Computed values

Q: What does PET-OMat-S (machine-learned potential) give for DyY (P-6m2) (+2.4% uniaxial deformation along [0001])?
A: The volume is 32.7 Å³ per atom.

Q: What does PBE give for LaFeSe3 (R3m)?
A: The volume is 24.0 Å³ per atom.

Q: What does PBEsol give for ScGaN2 (Imma)?
A: The volume is 10.4 Å³ per atom.

Q: What does optB88-vdW give for RuCuAl4 (I422) (-0.5% uniaxial deformation along [110])?
A: The volume is 15.8 Å³ per atom.

Q: What does PBE give for sulvanite-type Cu3TaS4 (P-43m)?
A: The volume is 21.4 Å³ per atom.

Q: What does PBE+U give for Ba2Tb2Cr4O11 (Cmmm)?
A: The volume is 12.7 Å³ per atom.

Task: estimate the PBEsol result for CuIn2O4 (Fd-3m).
Answer: volume 12.6 Å³ per atom
Experimentally, CuIn2O4 (I4/mmm) has a volume of 13.51 Å³/atom (diffraction).

Q: What does PET-MAD-S 1.6 (machine-learned potential) give for Ni4AlAs3 (P-6m2) (-1.5% uniaxial deformation along [0001])?
A: The volume is 13.8 Å³ per atom.

Task: estimate the r2SCAN result for InGa3Sb4 (I-42m) (ordered, space group Fmm2).
Answer: volume 30.4 Å³ per atom

Q: What does SevenNet-l3i5 (machine-learned potential) give for SnSi4C5 (P3m1) (+1% uniaxial deformation along [1-100])?
A: The volume is 11.7 Å³ per atom.

Task: estimate the PBE result for LuMn2NiGa2 (P-62m).
Answer: volume 15.9 Å³ per atom

Q: What does PBE give for InGa2Sb3 (P3m1)?
A: The volume is 32.2 Å³ per atom.

Q: What does PBEsol give for SrCaCd4Sb4 (P-3m1) (-1% biaxial strain in the (0001) plane)?
A: The volume is 28.4 Å³ per atom.

Task: estimate the MACE-MPA-0 (machine-learned potential) result for Ti3VO8 (C2/m).
Answer: volume 10.6 Å³ per atom

Q: What does r2SCAN give for CuZnS2 (P3m1) ((0001) plane strained biaxially by +2%)?
A: The volume is 18.9 Å³ per atom.

Q: What does CHGNet 0.3.0 (machine-learned potential) give for 2H-SiC (P63mc) (+1.5% biaxial strain in the (0001) plane)?
A: The volume is 10.7 Å³ per atom.
In the lab, unstrained SiC (P63mc) shows a volume of 10.34 Å³/atom (diffraction).

Task: estimate the optB88-vdW result for LiAlSe2 (lithium aluminum selenide) (R-3m).
Answer: volume 19.2 Å³ per atom

Task: estimate the PET-OMAD-S (machine-learned potential) result for bcc strontium.
Answer: volume 51.1 Å³ per atom
Experimentally, Sr (Fm-3m) has a volume of 56.32 Å³/atom (diffraction).

Q: What does PBE give for Ti4AlSiC2 (Pm) (at p = 15 GPa)?
A: The volume is 12.4 Å³ per atom.

Task: estimate the rev-vdW-DF2 result for AlB5P6 (Pm).
Answer: volume 13.1 Å³ per atom

Task: estimate the PW91 result for CrBiMoSb3 (Pm) (-2.4% uniaxial deformation along [100]) (remark: doubtful).
Answer: volume 25.3 Å³ per atom

Task: estimate the MACE-MPA-0 (machine-learned potential) result for Rb4CoAuC4 (P-3m1).
Answer: volume 26.1 Å³ per atom

Q: What does PBEsol give for Sr2TiNbO6 (P4/mmm)?
A: The volume is 12.4 Å³ per atom.

Q: What does PBE give for HgCuAs (P4/nmm) (at 6 GPa)?
A: The volume is 17.7 Å³ per atom.